First-principles data

Measurements on unstrained AlN (P63mc) find a volume of 10.43 Å³/atom (diffraction). Calculations on 2H-AlN (+0.5% strain applied along the [1-100] axis) with PET-OMAD-S (machine-learned potential) yield a volume of 10.5 Å³/atom.

Calculations on the vanadium selenide VSe2 [P-3m1, no. 164] ([11-20]–[1-100] shear strain: +6.75%) with r²SCAN yield a density of states within about 0.4 eV of the Fermi level of 0.468 states/eV per atom and a largest spin moment on one atom of 1.259 μB.

Calculations on PbSbAsO6 [P312, no. 149] (+1.2% (0001) biaxial strain) with HSE06 yield a calculated band gap of 2.95 eV.

Calculations on RhNi2Cu2 [I4/mmm] with vdW-DF-C09 yield a net moment of 0.27 μB/atom.

With optB88-vdW, we obtain for the tungsten rhenium selenide WReSe4 [P-6m2, no. 187] a density of states within about 0.2 eV of the Fermi level of 0.564 states/eV per atom, a spin polarisation near the Fermi level of 28.55 % and a largest spin moment on one atom of 0.487 μB.

With PBEsol, we obtain for the zirconium tantalum carbide ZrTaC2 [R-3m, no. 166] (-2% strain applied along the [0001] axis) a density of states within about 0.2 eV of the Fermi level of 0.276 states/eV per atom, a mean Fermi velocity of 7.165 10⁵ m/s, an energy relative to the unstrained cell of 6.668 meV/atom and a uniaxial stress, positive in tension of -9.061 GPa.

Calculations on AuAg2Cd [P3m1] with PBE yield a volume of 18.7 Å³/atom.

With PBEsol0, we obtain for ordered Ge0.625Si0.375 [P3m1, no. 156] (-2.4% strain applied along the [11-20] axis) a calculated smallest direct gap of 1.555 eV.

Calculations on intermetallic Mo2Co [Fm-3m, no. 225] (6 GPa) with LDA yield a volume of 14.6 Å³/atom.

With LDA, we obtain for the lead tin arsenide PbSnAs2 [R3m, no. 160] (1 GPa) a volume of 31.5 Å³/atom.

With PBE, we obtain for the scandium chromium phosphide ScCr4P2 [P42/mnm, no. 136] a lattice constant a of 6.845 Å and a lattice constant c of 3.851 Å.

With revPBE+D3, we obtain for S [P3121] (+0.75% biaxial strain in the (0001) plane) an energy relative to the unstrained cell of 0.211 meV/atom and a mean in-plane stress, positive in tension of 0.159 GPa.

Calculations on intermetallic Fe2Ru3Ni3 [Pmmm, no. 47] (uniaxially strained by +2.4% along [010], zero transverse strain) with PBE yield a net moment of 0.81 μB/atom.

Calculations on Sb4Ga3BN8 [Pm] with PBE yield a volume of 15.4 Å³/atom.

Experiment gives HfN (Fm-3m) a shear modulus of 141 GPa (isotropic average), a Young's modulus of 464 GPa (NaCl type), a C11 of 679 GPa (rock salt) and a C12 of 119 GPa (295 K, neutron scattering). With r²SCAN, we obtain for rock-salt HfN [Fm-3m] a density of states within about 0.2 eV of the Fermi level of 0.296 states/eV per atom, a mean Fermi velocity of 11.13 10⁵ m/s, a shear modulus (Hill average) of 168.3 GPa, a Young's modulus (Hill average) of 423.7 GPa, an elastic constant C11 of 630.6 GPa and an elastic constant C12 of 123.3 GPa.

With PBE, we obtain for GeSn2N4 [I-42d, no. 122] (4 GPa) (remark: without LO-TO splitting) a top optical phonon of 743 cm-1.

With HSEsol, we obtain for the lanthanum silver tantalum oxide LaAgTa2O7 [I-4m2, no. 119] a calculated smallest direct gap of 2.652 eV.

Calculations on intermetallic TaCu [R-3m, no. 166] with ADP (force field) (remark: doubtful: it relaxed to a cell whose proportions differ from the given one's by over 8%) yield a volume of 16.0 Å³/atom.

Calculations on the palladium telluride PdTe2 [P-3m1, no. 164] (-2% (0001) biaxial strain) with MACE-MPA-0 (machine-learned potential) yield a lowest optical phonon at the zone centre (negative if imaginary) of 71.52 cm⁻¹.

Measurements on unstrained Co2P (Pnma) find a volume of 10.92 Å³/atom (diffraction). With PBEsol, we obtain for the cobalt phosphide Co2P [Pnma, no. 62] (+1.2% (100) biaxial strain) a volume of 10.3 Å³/atom.

Calculations on VTi2GeSi5 [I4mm, no. 107] (lattice fixed to that of VW2GeSi5) with PBE yield a mean distance to the nearest neighbour of 2.588 Å and a mean distance from the Ti site to its 10 nearest neighbours of 2.652 Å.

With PBE, we obtain for In [Im-3m] a density of states within about 0.2 eV of the Fermi level of 0.502 states/eV per atom, a mean Fermi velocity of 13.86 10⁵ m/s, an elastic constant C11 of 33.90 GPa, an elastic constant C12 of 34.72 GPa and an elastic constant C44 of 9.14 GPa.

Calculations on HfSi7C8 [P3m1, no. 156] with PBE (remark: doubtful: it includes the strain energy of another functional's geometry) yield an energy of formation of -0.18 eV/atom.

With revPBE, we obtain for a sheet of CrFeBr6 (-1.6% biaxial strain in its plane) (remark: not the ground state) a largest spin moment on one atom of 3.792 μB.

Measurements on unstrained FeSi (P213) find a density of 6.1 g/cm³ (300 K). Measurements on unstrained FeSi (cubic, P213) find a = 4.49 Å. Calculations on naquite (FeSi) (-1% (111) biaxial strain) with PBEsol yield a lattice constant a of 4.402 Å, a density of 6.536 g/cm³, a mean distance to the nearest neighbour of 2.261 Å, a shortest distance from Fe to its first shell of neighbours of 2.255 Å, a longest distance from Fe to its first shell of neighbours of 2.725 Å and a strain normal to the (111) plane of 0.597 %.

With PBE, we obtain for the iron zinc mercury antimonide Fe2ZnHgSb4 [P-3m1, no. 164] a net moment of 0.28 μB/atom.

Calculations on Na4SiGeO6 [Cm, no. 8] with PET-OMat-S (machine-learned potential) yield a volume of 13.9 Å³/atom.

With PBEsol, we obtain for Pd2In3 [P-3m1] (remark: doubtful: the average over energy may be far from the value at the Fermi level itself, and can even change the other way) a density of states within about 0.2 eV of the Fermi level of 0.287 states/eV per atom.

Calculations on the magnesium cadmium zinc oxide Mg2CdZn3O6 [P3m1, no. 156] (+3% (0001) biaxial strain) with HSE06@PBE yield a calculated smallest direct gap of 1.954 eV.

Calculations on ZrMoCN [P3m1, no. 156] (+3% strain applied along the [0001] axis) with LDA yield a volume of 11.2 Å³/atom.

Calculations on NbSnSSe3 [P3m1, no. 156] with rev-vdW-DF2 yield an energy of formation of -0.51 eV/atom.

Calculations on MgSnZn2O4 [Cm] with LDA (VWN) yield a calculated smallest direct gap of 1.625 eV.